{"formula": "Y6BiSb3Se2", "sg": "C2/m", "xc": "r²SCAN+rVV10", "unscreened plasma energy of free electrons [eV]": 3.85, "least unscreened plasma energy over polarisations [eV]": 3.77, "lowest plasmon [eV]": 15.35, "sunlight absorbed by an opaque piece [%]": 62, "daylight through a 10 nm film [%]": 43, "width of hyperbolic range [eV]": 0.00}
{"formula": "GdV2Al20", "sg": "Fd-3m", "xc": "r2SCAN meta-GGA", "mean Bader basin volume (Gd) [Å³]": 17.8, "mean Bader basin volume (V) [Å³]": 15.0, "mean Bader basin volume (Al) [Å³]": 16.3}
{"formula": "SnZnPdIr", "sg": "I-4m2", "xc": "r2SCAN meta-GGA", "interband ε2 (0.5 eV)": 29, "interband ε2 (0.75 eV)": 25, "interband ε2 (1 eV)": 24, "interband ε2 (1.25 eV)": 15, "interband ε2 (1.5 eV)": 12, "interband ε2 (2 eV)": 12}
{"formula": "TaCoNi4", "sg": "F-43m", "xc": "r2SCAN meta-GGA", "plasma frequency [eV]": 2.55, "rms Fermi velocity [×10⁵ m/s]": 2.51, "resistivity times mean free path [×10⁻¹⁶ Ω m²]": 21.1, "spin polarisation of current [%]": 40}
{"formula": "VTaHfO6", "sg": "P4_2nm", "xc": "r²SCAN+U", "mean electron effective mass [electron masses]": 5.40}
{"formula": "Y4SiCBi", "sg": "Cmcm", "xc": "r2SCAN meta-GGA", "band centre from the Fermi level (filled shells, Bi 6s) [eV]": -11.77, "electrons per atom (filled shells, Bi 6p)": 3.8, "band centre from the Fermi level (filled shells, Bi 6p) [eV]": -3.31}
{"formula": "Sr2RhTaO6", "sg": "I4/m", "xc": "r²SCAN with spin–orbit coupling", "valence spin splitting [meV]": 0.00, "valence spin splitting coefficient α [eV Å]": 0.00, "conduction spin splitting [meV]": 0.00, "conduction spin splitting coefficient α [eV Å]": 0.00}
{"formula": "CsFe4HC13O13", "sg": "Cc", "xc": "r²SCAN+rVV10", "volume [Å³ per atom]": 15.0}
{"formula": "Ta3Se4S2", "sg": "P3m1", "xc": "r²SCAN+rVV10", "states at the Fermi level per eV per atom of its element (Ta 5d)": 0.99, "states at the Fermi level per eV per atom of its element (Se 4p)": 0.13, "states at the Fermi level per eV per atom of its element (S 3p)": 0.15}
{"formula": "PdNb2Se6", "sg": "C2/m", "xc": "r²SCAN+rVV10", "resistivity times mean free path along worst axis [×10⁻¹⁶ Ω m²]": 804}
{"formula": "PdNiSi2", "sg": "P2_1/m", "xc": "r2SCAN meta-GGA", "mean Bader charge (Ni) [e]": -0.39, "mean Bader charge (Pd) [e]": -0.71, "mean Bader charge (Si) [e]": 0.55}
{"formula": "K3Ce3TiS8", "sg": "R-3m", "xc": "r²SCAN+rVV10", "states at the Fermi level per eV per atom of its element (Ce 5d)": 0.043, "states at the Fermi level per eV per atom of its element (Ce 4f)": 2.34, "states at the Fermi level per eV per atom of its element (Ti 3d)": 0.61, "states at the Fermi level per eV per atom of its element (S 3p)": 0.015}
{"formula": "BiZr2As", "sg": "R-3m", "xc": "r2SCAN meta-GGA", "nearest neighbours (Zr–As) [Å]": 2.68, "nearest neighbours (Zr–Bi) [Å]": 3.06}
{"formula": "CrHgRbF6", "sg": "P312", "xc": "r²SCAN+U", "electron density of states mass [m_e]": 1.0, "effective density of conduction states at 300 K [per cm³]": 2.5e+19, "distance to the next conduction band of its spin [eV]": 0.53, "hole density of states mass [m_e]": 24, "effective density of valence states at 300 K [per cm³]": 3e+21, "distance to the next valence band of its spin [eV]": 0.03}
{"formula": "MnCaBa2O6", "sg": "C2/c", "xc": "r²SCAN+U", "bulk over shear modulus": 2.03, "longitudinal sound speed [km/s]": 5.91, "transverse sound speed [km/s]": 3.22, "mean sound speed [km/s]": 3.59, "Debye temperature [K]": 440, "minimum lattice thermal conductivity [W/(m K)]": 1.2}
{"formula": "Zn3MoZr4", "sg": "P4/mmm", "xc": "r2SCAN meta-GGA", "mean Bader charge (Zr) [e]": 1.11, "mean Bader charge (Mo) [e]": -1.25, "mean Bader charge (Zn) [e]": -1.06}
{"formula": "MgSr3SiN4", "sg": "Pnna", "xc": "r2SCAN meta-GGA", "distance to the next valence band [eV]": 0.00}
{"formula": "Bi5Pd2", "sg": "C2/c", "xc": "r²SCAN+rVV10", "volume [Å³ per atom]": 25.8}
{"formula": "Pd15Fe4V", "sg": "P4/mmm", "xc": "r2SCAN meta-GGA", "resistivity times mean free path along worst axis [×10⁻¹⁶ Ω m²]": 39.9, "spin polarisation of current [%]": 24}
{"formula": "Cs3BiCl6 (cesium hexachlorobismuthate(III))", "sg": "C2/c", "xc": "r²SCAN+rVV10", "electron mass (along b) [m_e]": 0.69, "electron mass (along c) [m_e]": 1.0, "electron mass (normal to the bc plane) [m_e]": 13}
{"formula": "CrCuRbF6", "sg": "C2", "xc": "r²SCAN+U", "electron mass (along b) [m_e]": 39, "electron mass (along a) [m_e]": 43}
{"formula": "CoEr6Br10", "sg": "P-1", "xc": "r²SCAN+rVV10", "mean Bader charge (Er) [e]": 1.67, "mean Bader charge (Co) [e]": -2.64, "mean Bader charge (Br) [e]": -0.74}
{"formula": "La3IrPt", "sg": "C2/m", "xc": "r2SCAN meta-GGA", "formation energy [eV per atom]": -0.89}
{"formula": "Ba5P2OSe", "sg": "Cmc2_1", "xc": "r²SCAN+rVV10", "distance to the next valence band [eV]": 0.04}
{"formula": "SnGa2Au4Ca", "sg": "R-3m", "xc": "HSE06 hybrid DFT", "calculated band gap [eV]": 0.00}
{"formula": "Zr4Ge2CN", "sg": "P-3m1", "xc": "r2SCAN meta-GGA", "mean Bader charge (Zr) [e]": 1.63, "mean Bader charge (Ge) [e]": -1.20, "mean Bader charge (C) [e]": -2.16, "mean Bader charge (N) [e]": -1.98}
{"formula": "TiCd", "sg": "P4/nmm", "xc": "r2SCAN meta-GGA", "volume [Å³ per atom]": 18.8, "experimental value": "volume = 18.88 Å³/atom (diffraction)"}
{"formula": "Ag3GeO4", "sg": "P-43n", "xc": "r2SCAN meta-GGA", "states at the Fermi level per eV per atom of its element (Ag 4d)": 0.44, "states at the Fermi level per eV per atom of its element (Ge 4s)": 0.001, "states at the Fermi level per eV per atom of its element (Ge 4p)": 0.021, "states at the Fermi level per eV per atom of its element (O 2p)": 0.33}
{"formula": "V2MoSi", "sg": "Ama2", "xc": "r2SCAN meta-GGA", "elastic constant (C44) [GPa]": 149, "elastic constant (C55) [GPa]": 121, "elastic constant (C66) [GPa]": 124}
{"formula": "Rb2SeO3", "sg": "P321", "xc": "HSE06 hybrid DFT", "calculated band gap [eV]": 5.66}
{"formula": "CuIr2", "sg": "P-3m1", "xc": "r2SCAN meta-GGA", "mean Bader charge (Ir) [e]": -0.13, "mean Bader charge (Cu) [e]": 0.27}
{"formula": "Ga4Ni6Sr", "sg": "P-6m2", "xc": "r2SCAN meta-GGA", "permittivity at 633 nm (ε1)": -5.5, "permittivity at 633 nm (ε2)": 17}